Simulation summary

| formula | space group | system | theory | remark | result | experiment |
|---|---|---|---|---|---|---|
| ZrNb2Fe9 | R-3m | (0001) surface | r2SCAN meta-GGA | - | E_ads(F) from r2SCAN -2.055 eV | - |
| intermetallic HoGa2 | P6/mmm | - | r2SCAN meta-GGA | - | V/N 20.4 Å³/atom | volume 20.51 Å³/atom (diffraction) |
| KGeON | Pca2_1 | - | HSE06 hybrid DFT | - | calculated energy band gap 4.47 eV | - |
| SmSI | R-3m | - | optB86b-vdW | - | density 5.27 g/cm3; E_compound − E_competing phases 9 meV atom⁻¹ | density 5.25 g/cm³ (rhombohedral, direct density measurement) |
| (02-21)-oriented L11 PdPt surface | - | - | r2SCAN meta-GGA | - | specific surface energy 1.82 J/m² | - |
| (211)-oriented Sr3GeO5 surface | I4cm | - | r2SCAN meta-GGA | perhaps lowered by a distortion | specific surface energy 1.10 J/m² | - |
| Sb2AsS2 | C2/m | Cs interstitial defect (Cs_i) | r2SCAN+rVV10, against HSE06's band edges | - | depth of the donor charge transition level from the CBM 0.03 eV; acceptor energy level E_A measured from the top of the valence band 0.61 eV; energy separation between the deepest defect level and the nearest band edge 0.03 eV | - |
| lanthanum platinum arsenide (LaPt3As) | P4/nmm | - | r2SCAN+rVV10 | - | K_0 161 GPa | - |
| iron vanadium selenide (FeV2Se4) | C2/m | - | r2SCAN meta-GGA | - | E_f -0.81 eV per atom | - |
| CaS2O7 | P2_1/c | - | r2SCAN meta-GGA | - | E_f -1.92 eV per atom | - |
| geikielite (MgTiO3) | - | (10-14) facet | r2SCAN meta-GGA | about 1.6 eV less on a face of like energy | semilocal EA 3.56 eV; semilocal ionisation potential IP = E_vac − E_V 7.67 eV | - |
| Mg2TeO5 | C2/c | - | r2SCAN+rVV10 | - | shear modulus μ 75 GPa; elastic modulus (E) 193 GPa | - |
| magnesium mercury zinc selenide (Mg2HgZn2Se5) | I-4m2 | - | r2SCAN+rVV10 | - | V/N 25.1 Å³/atom | - |
| La2Sn2O7 | P21/c | - | r2SCAN+rVV10 | - | K_0 48 GPa | La2Sn2O7 (Fd-3m): bulk modulus 188.9 GPa (powder, ultrasonic resonance) |
| indium sulfide (In3S4) | R-3m | - | r2SCAN+rVV10 | - | shear modulus μ 21 GPa; elastic modulus (E) 55 GPa | - |
| Sc2CS | R-3m | - | r2SCAN meta-GGA | - | density 3.65 g/cm3; E_compound − E_competing phases -62 meV atom⁻¹; atomization energy per atom 6.20 eV per atom | - |